Calculated properties

According to DFT-PBEsol, ordered KSe0.25S0.75 (#156) has a heat of formation of -0.94 eV/atom.
At the DFT-r2SCAN level, Ni1 O1 (#156) shows a cell volume per atom of 11.0 A^3/atom. In experiments on Ni1 O1 (Fm-3m), the volume is 9.08 Å³/atom (diffraction).
At the DFT-PBEsol level, Al1 B2 N3 (#186) (under 12 GPa) shows a lowest zone-centre optic mode frequency (negative when imaginary) of 112.9 1/cm, a Tr(κL)/3 at 300 K of 151.8 W/(m·K), a 300 K lattice thermal conductivity (LTC) transverse to the c axis of 184.4 W/(m·K), a lattice thermal conductivity in the c direction at 300 K of 86.39 W/(m·K) and a lattice thermal conductivity (κxx + κyy + κzz)/3 at 300 K with one isotope per element of 163.7 W/(m·K).
According to MACE-MPA-0 (machine-learned potential), Cs1 Ir3 Rb2 Se6 (#8) has a lowest zone-centre optic mode frequency (negative when imaginary) of 57.56 1/cm.
According to r²SCAN+D3(BJ), O8 Se1 Te3 (#40) has a mass density of 5.179 g/cc, a mean nearest-neighbour (NN) spacing of 1.811 angstrom, an a of 5.272 angstrom, a unit-cell parameter b of 12.04 angstrom, a c lattice constant of 11.91 angstrom and a mean interatomic distance between selenium and its 3 nearest neighbouring atoms of 1.735 angstrom.
At the r²SCAN+D3(BJ) level, Al2 O11 Si3 Sn1 (#1) shows a cell volume per atom of 13.2 A^3/atom.
According to mBEEF, Br1 Cs1 F6 (#166) has a calculated band-gap energy of 4.12 eV.
At the PBEsol+SOC level, Al1 Ga1 Mn1 (#131) shows a net spin moment of 0.42 μB per atom.